First-principles data

| formula | symmetry | theory | formation energy [eV per atom] | lab value |
|---|---|---|---|---|
| GdPd3 | Pm-3m | MACE-MPA-0 (a learned potential that was trained on PBE), at its own relaxed structure and not DFT's | -0.9 | formation enthalpy = -319 kJ/mol (powder, direct synthesis calorimetry) |